DFT results

Within r2SCAN+D3(BJ), pyrophyllite dehydroxylate (Al2Si4O11) (remark: without LO-TO splitting) is found to have a highest zone-center phonon frequency of 1140 cm-1.
Within PET-MAD-S 1.6 (machine-learned potential), Mo3V2Zr (Cmmm, no. 65) (remark: without LO-TO splitting) is found to have a highest zone-center phonon frequency of 259 cm-1.
W2TaS4 (C2/m, no. 12) was studied in PET-OMat-S (machine-learned potential) (remark: without LO-TO splitting), where its highest zone-center phonon frequency equals 393 cm-1.
Within DFT-HSE06, Cu4Ca2Te3Se (Cm, no. 8) (remark: without LO-TO splitting) is found to have a highest zone-center phonon frequency of 203 cm-1.
Within DFT-r2SCAN, arsenopyrite-type FeAsTe (remark: without LO-TO splitting) is found to have a highest zone-center phonon frequency of 324 cm-1.
Within DFT-HSE06, SnSr4Se5 (R-3m, no. 166) (remark: without LO-TO splitting) is found to have a highest zone-center phonon frequency of 196 cm-1.
Within DFT-PBEsol, YCsTeSe (R3m, no. 160) (on the lattice of CsAcTeSe) (remark: without LO-TO splitting) is found to have a highest zone-center phonon frequency of 156 cm-1.
PtPdSr2Ge6 (Amm2, no. 38) was studied in MACE-MPA-0 (machine-learned potential) (remark: without LO-TO splitting), where its highest zone-center phonon frequency equals 208 cm-1.
OsSi2 (Fm-3m) (on the lattice of FeSi2) was studied in DFT-PBEsol (remark: without LO-TO splitting), where its highest zone-center phonon frequency equals 427 cm-1.
Within DFT-r2SCAN, Hg2Cd3Se5 (I-4m2, no. 119) (+2% uniaxial strain along [100], other dimensions held) (remark: without LO-TO splitting) is found to have a highest zone-center phonon frequency of 184 cm-1.
ZnRuBa2O6 (Fm-3m, no. 225) was studied in CHGNet 0.3.0 (machine-learned potential) (remark: not the ground state; without LO-TO splitting), where its highest zone-center phonon frequency equals 659 cm-1.
Ca2RbCl5 (Immm, no. 71) (at 6 GPa) was studied in DFT-PBEsol (remark: without LO-TO splitting), where its highest zone-center phonon frequency equals 321 cm-1.
Nb5Pd (Cmmm) (+2% biaxial strain in the (010) plane) was studied in PET-OMat-S (machine-learned potential) (remark: without LO-TO splitting), where its highest zone-center phonon frequency equals 223 cm-1.
Within DFT-PBEsol, SnSr2O3F2 (P4/nmm, no. 129) (remark: without LO-TO splitting) is found to have a highest zone-center phonon frequency of 685 cm-1.
Within DFT-PBEsol, Ga5P2As2Sb (R3m, no. 160) (+1% biaxial strain in the (10-10) plane) (remark: without LO-TO splitting) is found to have a highest zone-center phonon frequency of 351 cm-1.
Within CHGNet 0.3.0 (machine-learned potential), Pb2TiNbO6 (P4/mmm) (+2% biaxial strain in the (001) plane, other dimensions held) (remark: without LO-TO splitting) is found to have a highest zone-center phonon frequency of 428 cm-1.
Mg2ZrPt3 (P4/mmm) was studied in DFT-PBEsol (remark: without LO-TO splitting), where its highest zone-center phonon frequency equals 318 cm-1.
YTeH (C2/m, no. 12) was studied in rVV10 (remark: without LO-TO splitting), where its highest zone-center phonon frequency equals 4244 cm-1.
Within DFT-HSE06, Al3ZnBa (I4mm, no. 107) (remark: without LO-TO splitting) is found to have a highest zone-center phonon frequency of 302 cm-1.
stannite SnCdCu2Se4 (+3% uniaxial strain along [001]) was studied in PET-MAD-S 1.6 (machine-learned potential) (remark: without LO-TO splitting), where its highest zone-center phonon frequency equals 215 cm-1.
Sn3Pb5Se8 (R-3m, no. 166) (on the lattice of Cd5Sn3Se8) was studied in PET-OMat-S (machine-learned potential) (remark: without LO-TO splitting), where its highest zone-center phonon frequency equals 173 cm-1.
RuO2 (P4_2/mnm, no. 136) (-2.25% biaxial strain in the (001) plane, other dimensions held) was studied in DFT-PBEsol (remark: without LO-TO splitting), where its highest zone-center phonon frequency equals 788 cm-1. Experiment gives unstrained RuO2 (rutile, P42/mnm) a highest zone-centre phonon of 716 cm⁻¹ (single crystal, B2g, highest of Raman-active modes only, Raman scattering).
Ga2AgCuBr8 (C2, no. 5) (at 1.5 GPa) was studied in DFT-r2SCAN (remark: without LO-TO splitting), where its highest zone-center phonon frequency equals 280 cm-1.
Within DFT-PBEsol, smithsonite (ZnCO3) (R-3c, no. 167) (-2% biaxial strain in the (11-20) plane) (remark: without LO-TO splitting) is found to have a highest zone-center phonon frequency of 1417 cm-1. As measured, unstrained ZnCO3 (R-3c) has a highest zone-centre phonon of 1408 cm⁻¹ (powder, Raman).
Within PET-MAD-S 1.6 (machine-learned potential), Sn2Ga2Mg4CaSr (Amm2, no. 38) (remark: without LO-TO splitting) is found to have a highest zone-center phonon frequency of 263 cm-1.
PdCa2H4 (I4/mmm, no. 139) was studied in vdW-DF-cx (remark: without LO-TO splitting), where its highest zone-center phonon frequency equals 1781 cm-1.
Within DFT-r2SCAN, Ru4GeSi3 (R3, no. 146) (at 4 GPa) (remark: without LO-TO splitting) is found to have a highest zone-center phonon frequency of 445 cm-1.
HfMoZn4 (F-43m) was studied in DFT-PBEsol (remark: without LO-TO splitting), where its highest zone-center phonon frequency equals 335 cm-1.
GaTi2C (R-3m, no. 166) was studied in PET-MAD-S 1.6 (machine-learned potential) (remark: without LO-TO splitting), where its highest zone-center phonon frequency equals 627 cm-1.
famatinite-type In3GaAs4 (I-42m) was studied in DFT-PBEsol (remark: without LO-TO splitting), where its highest zone-center phonon frequency equals 242 cm-1.
HfAg2P2 (P-3m1, no. 164) was studied in DFT (LDA) (remark: without LO-TO splitting), where its highest zone-center phonon frequency equals 307 cm-1.
Within DFT-r2SCAN, fergusonite NbLaO4 (C2/c, no. 15) (+2% biaxial strain in the (010) plane, other dimensions held) (remark: without LO-TO splitting) is found to have a highest zone-center phonon frequency of 792 cm-1. In the lab, NbLaO4 (C2/c) shows a highest zone-centre phonon of 803 cm⁻¹ (at room temperature, by Raman spectroscopy, on a polycrystal).